First-principles data

## hexagonal BaSn3O4 (space group P-62c)
DD-r2SCANH with spin-orbit coupling results
calculated band gap: 3.12 eV

## triclinic TeSe3O (space group P1)
DFT-HSE06 results
calculated band gap: 1.85 eV

## monoclinic Y2O2(O2) (space group C2/m), start: r²SCAN
GW (G₀W₀@r2SCAN) results
calculated band gap: 6.41 eV

## tetragonal LiTcSn4 (space group I4/mcm)
r2SCAN+rVV10 results
calculated band gap: 0.00 eV

## trigonal AlSiCN (space group P3m1)
DFT-HSE06 results
calculated band gap: 1.50 eV

## Zn2BeO3 (space group Cmc21)
DFT-HSE06 results
calculated band gap: 3.98 eV

## monoclinic BaZnGaF7 (space group P2_1/c)
DFT-HSE06 results
calculated band gap: 7.41 eV

## monoclinic monobasic lead sulfate (space group C2/m)
DFT-r2SCAN results
calculated band gap: 3.60 eV

## Mg3ZnO4 (space group Pm-3m), start: r²SCAN
GW (G₀W₀@r2SCAN) results
calculated band gap: 5.11 eV

## tetragonal Cd5TeSe4 (space group I-4m2)
DD-r2SCANH with spin-orbit coupling results
calculated band gap: 1.41 eV
experiment: CdSe0.8Te0.2 (alloy, P63mc): band gap 1.56 eV (film, optical absorption)

## Al16Ti7NbO40 (space group Fmm2)
r2SCANh results
calculated band gap: 0.83 eV

## cubic Zn3BeS4 (space group P-43m)
r2SCAN+rVV10 results
calculated band gap: 3.38 eV

## hexagonal NaPd3Sn2 (space group P6mm)
DFT-r2SCAN results
calculated band gap: 0.00 eV

## hexagonal KZn(CO3)F (space group P-6c2)
an optimally tuned hybrid with spin-orbit coupling results
calculated band gap: 8.50 eV

## monoclinic AgCuZrTe3 (space group C2/m)
DFT-HSE06 results
calculated band gap: 0.69 eV

## hexagonal Al3BC (space group P6_3cm)
DFT-HSE06 results
calculated band gap: 1.04 eV

## orthorhombic MgFeGaO4 (space group Imma)
DFT-HSE06 results
calculated band gap: 3.45 eV

## triclinic C5H7ON3S·3H2O (space group P-1)
DFT-HSE06 results
calculated band gap: 4.20 eV

## tetragonal Cd5Te4Se (space group I-4)
DFT-HSE06 results
calculated band gap: 1.52 eV
experiment: Cd5Te4Se (alloy, F-43m): band gap 1.43 eV (photoluminescence)

## Zn2FeAl3O8 (space group R-3m)
DFT-r2SCAN results
calculated band gap: 1.64 eV

## tetragonal Al2SiTe (space group I-42d)
DFT-HSE06 results
calculated band gap: 1.57 eV

## triclinic SrMg15Ta8N24 (space group P1)
r2SCANh results
calculated band gap: 4.08 eV

## rhombohedral Li3V5O8 (space group R-3m)
DFT-HSE06 results
calculated band gap: 0.54 eV

## orthorhombic Dy2FeN3 (space group Immm)
r2SCAN+U results
remark: 4f levels left out
calculated band gap: 0.84 eV